- CeRh3B2 in P6/mmm: r2SCAN meta-GGA net spin moment 0.2 μB/atom; vs observed: saturation moment per atom = 0.06667 μB (hexagonal, quoted from earlier experiments)
- cubic double perovskite Sr$_{2}$GaSbO$_{6}$: r2SCAN meta-GGA mass density 6.27 g/cm3, energy relative to competing phases 7 meV per atom, energy of cohesion 5.04 eV/atom; vs observed: Sr2GaSbO6 (tetragonal, I4/m): density = 6.22 g/cm³
- Y$_{3}$ScO$_{6}$ in R-3: DD-r2SCANH with spin-orbit coupling DD-r²SCANH E$_{g}$(min. direct) − E$_{g}$(fundamental) 0.00 eV
- LaLuTe$_{3}$ in Fddd: HSE06 hybrid DFT computed band gap E$_{g}$ 1.1 eV
- MgMo4B4 in P-4m2: r2SCAN+rVV10 mass density 7.48 g/cm3, energy relative to competing phases 56 meV per atom, energy of cohesion 6.09 eV/atom, DOS at E$_{F}$ 0.34 per eV per atom
- Th2Pd in I4/mcm: GGA-PBE ΔH$_{f}$ -0.5 eV/atom
- Mo(100)-supported MnO/CaO bilayer (MnO outermost): PBE+U work function (WF) 2.63 eV, ordering energy E$_{order}$ 13.1 meV, stress–thickness product σ$_{f}$·t$_{f}$ -6.27 N/m, work of separation W$_{sep}$ 1.58 J/m2
- Ba$_{3}$In(BO$_{3}$)$_{3}$ in R-3: r2SCAN meta-GGA computed band gap E$_{g}$ 4.4 eV
- Pb$_{2}$TeO$_{5}$ in C2/c, (100) surface: r2SCAN+rVV10 ionization energy 6.0 eV
- CaSc$_{2}$S$_{4}$ in Fd-3m, ion: Ca, by: vacancy, directions: 3: r2SCAN (on a learned potential's structures, which DFT didn't relax again where its forces were small, with any size correction from that potential's own relaxations) 3D Ca vacancy migration barrier 0.95 eV
- SiO2: α-quartz with 1 O, 1 P and 3 H added, and 1 Si removed, in charge state +1, structure a1b871: PBEsol energy relative to the initial configuration -1.54 eV
- DyCoSi$_{3}$ in I4mm, (112) surface, spin polarisation off: r2SCAN meta-GGA surface energy 1.4 J/m2
- PdTl$_{2}$ in I4/mcm: GGA-PBE ΔH$_{f}$ -0.1 eV/atom
- CrOCl (chromium(III) oxychloride) in Pmmn: r2SCAN+rVV10 mass density 3.64 g/cm3, energy of cohesion 4.70 eV/atom; vs observed: density = 3.5 g/cm³
- Ba4Pd9Ag4 in R-3m, (0001) surface: r2SCAN meta-GGA work function 1.7 eV
- NaHf4Sn2Si in I4/mcm, no spin: r2SCAN meta-GGA ΔH$_{f}$ -0.4 eV/atom